Simulation summary

YbCuGe [P6₃/mmc]; r2SCAN meta-GGA; volume: 19.1 Å³/atom; vs measured: YbCuGe (P63mc): volume 18.04 Å³/atom (diffraction)
Lu2YHfN4 [P4/mmm]; r2SCAN meta-GGA; volume: 13.1 Å³/atom
Ca₃PI₃ [Pm3̄m]; r²SCAN+rVV10; volume: 33.1 Å³/atom; vs measured: Ca3PI3 (I4132): volume 33.35 Å³/atom (diffraction)
Cr₂TiO₅ [C2/c]; r²SCAN+U; volume: 10.2 Å³/atom
TlCuO₂ [R3̄m]; r2SCAN meta-GGA; volume: 15.3 Å³/atom
NaMnInS3 [P63mc]; r2SCAN meta-GGA; volume: 21.1 Å³/atom
1H-CaAlSi; r2SCAN meta-GGA; volume: 22.2 Å³/atom
Eu₂ON [P4/mmm]; r2SCAN meta-GGA; volume: 16.1 Å³/atom
YIrBe [Pnma]; r2SCAN meta-GGA; volume: 16.8 Å³/atom
Mo(OH)₃ [P1̄]; DFT (PBE); volume: 8.4 Å³/atom
SrMgN₂ [P6₃/mmc]; r2SCAN meta-GGA; volume: 13.7 Å³/atom
Sc₃Sn [Pm3̄n]; r2SCAN meta-GGA; volume: 22.9 Å³/atom